TiMoN (P4/nmm), (100) facet, 7.6 Å film / DFT-LDA / calculated band gap Eg: 0.00 eV
Hf2ZrNi (P4/mmm), (110) facet, 6.7 Å film / DFT-LDA / calculated band gap Eg: 0.00 eV
CdHg5Se6 (P31m) / vdW-DF2 / calculated band gap Eg: 0.00 eV
ordered CsRbAgP0.5As0.5 (Pm) / hybrid DFT (HSE06) / calculated band gap Eg: 1.74 eV
LiBaP (P-6m2), (11-20) surface, 8.7 Å film / hybrid DFT (HSE06) / calculated band gap Eg: 1.14 eV
Ca2LaCu (P4mm), (110) facet, 10.2 Å film / hybrid DFT (HSE06) / calculated band gap Eg: 0.00 eV
RuNi4Al5 (P4/m), (110) surface, 13.6 Å film / DFT (r2SCAN) / calculated band gap Eg: 0.00 eV
ZnGeO3 (Pnma) / hybrid DFT (HSE06) / calculated band gap Eg: 4.00 eV
YSc4Pd5 (P4/mmm), (110) facet, 9.4 Å film / hybrid DFT (HSE06) / calculated band gap Eg: 0.00 eV
Sc4FeCo3 (I4/mmm), (100) surface, 10.8 Å film / hybrid DFT (HSE06) / calculated band gap Eg: 0.00 eV
ordered In0.6Al0.4As0.2Sb0.8 (C2), (100) facet, 5.0 Å film / DFT (PBEsol) / calculated band gap Eg: 0.79 eV
BeCd3S4 (I-42m), (100) surface, 14.0 Å film / HSEsol / calculated band gap Eg: 1.60 eV
lithium aluminum selenide (I-42d), (110) facet, 8.3 Å film / DFT (PBEsol) / calculated band gap Eg: 2.79 eV [measured: bulk LiAlSe2 (Pna21): band gap 3.6 eV (powder, optical band gap)]
Sc2InSe (P63/mmc), (11-20) facet, 9.1 Å film / hybrid DFT (HSE06) / calculated band gap Eg: 0.00 eV
Ti2Pt3 (Cmcm), (010) facet, 7.1 Å film / hybrid DFT (HSE06) / calculated band gap Eg: 0.00 eV
Y2Cu4AlGa3 (Amm2) / DFT (r2SCAN) / calculated band gap Eg: 0.00 eV
RuNiSi, (001) surface slab, about 10 Å thick (on the ordered crystal's own axes), with Co for the outermost Ni / hybrid DFT (HSE06) / calculated band gap Eg: 0.00 eV
Ba2HgAsSb (P21/m), (010) facet, 7.1 Å film / DFT (r2SCAN) / calculated band gap Eg: 0.53 eV
ferrous sulfate (Pmn21), (100) facet, 8.9 Å film / hybrid DFT (HSE06) (remark: not the ground state) / calculated band gap Eg: 4.01 eV
Sr3PtIn3Sn2 (P-62m) / LDA (VWN) / calculated band gap Eg: 0.00 eV
ordered In0.5Al0.5As0.5Sb0.5 (Pmn21), (100) facet, 15.1 Å film / DFT (r2SCAN) / calculated band gap Eg: 1.29 eV
SrZn2F6 (P-31m), (11-20) facet, 8.0 Å film / DFT (r2SCAN) / calculated band gap Eg: 5.01 eV
BeZnS2 (Cm) / hybrid DFT (HSE06) / calculated band gap Eg: 4.08 eV
WCrB (Pnma), (100) facet, 8.8 Å film / DFT (r2SCAN) / calculated band gap Eg: 0.00 eV